DFT results

[DFT-PBEsol] Ni3Au [R-3m]: volume = 12.4 Å³/atom
[rigid-ion Morse (force field)] SnO2 [C2]: volume = 31.9 Å³/atom [lab value: SnO2 (P42/mnm): volume 11.91 Å³/atom (diffraction)]